Calculated properties

[MS2] trigonal LiYS₂ (space group P-3m1): calculated band gap = 2.3 eV
[PET-OMAD-S (machine-learned potential)] tetragonal InSi₅ (space group P4/mmm): elastic constant C44 = 5.94 GPa, Poisson's ratio (Hill average) = 0.395
[PET-OMAD-S (machine-learned potential)] zinc-blende indium(III) antimonide (space group F-43m): bulk modulus = 49 GPa; vs measured: bulk modulus 48.1 GPa (single crystal, 0 K, ultrasonic pulses)
[PBEsol] monoclinic Cu₂Al₂Te₃Se (space group C2) (remark: doubtful): mean electronic relative permittivity = 9.853, long-wavelength refractive index (mean over directions) = 3.139